Computed values

tetragonal CrZrN2 in P4/mmm
functional: PBE
volume: 11 Å³ per atom

orthorhombic Ga2Pt2HfSr in Imm2, at a pressure of 0.5 GPa
functional: PBE
volume: 21 Å³ per atom

trigonal ScGe2SbTe5 in P3m1
functional: rev-vdW-DF2
volume: 29 Å³ per atom

w-InN
functional: PBE
volume: 17 Å³ per atom
experiment: volume 15.39 Å³/atom (diffraction)

rhombohedral ordered Ga0.5Al0.5P in R3m, (0001)-plane biaxial strain: -1.2%
functional: CHGNet 0.3.0 (machine-learned potential)
volume: 21 Å³ per atom

Zr2Br5Cl3 in P1
functional: LDA
volume: 28 Å³ per atom

monoclinic ordered Mg0.25Zn0.75O in Cm
functional: SevenNet-l3i5+D3(BJ) (machine-learned potential)
volume: 12 Å³ per atom

V3Fe3C4 in Amm2
functional: PBE
volume: 9 Å³ per atom

rhombohedral ordered AlP0.5As0.5 in R3m
functional: PBE+D3(BJ)
volume: 22 Å³ per atom

monoclinic Mn2P2O7 in C2/m, initialized in the C2 phase
functional: MACE-MPA-0 (machine-learned potential)
remark: not the ground state
volume: 12 Å³ per atom
experiment: volume 11.45 Å³/atom (diffraction)

Ni2AsSb in P-6m2, at 4 GPa
functional: SevenNet-l3i5 (machine-learned potential)
volume: 16 Å³ per atom

rhombohedral AlFeLa2O6 in R-3, (0001)-plane biaxial strain: -1.5%
functional: CHGNet 0.3.0 (machine-learned potential)
remark: not the ground state
volume: 12 Å³ per atom

tetragonal Ga2Te5 in I4/m
functional: r2SCAN
volume: 33 Å³ per atom

rhombohedral GaNaOTe in R3m, at a pressure of 2 GPa
functional: MACE-MPA-0 (machine-learned potential)
volume: 18 Å³ per atom

monoclinic MoSnTe4 in P21/m
functional: PBE+D3(BJ)
volume: 27 Å³ per atom

rhombohedral BiNi2Br in R-3m, at a pressure of 2 GPa
functional: LDA
volume: 17 Å³ per atom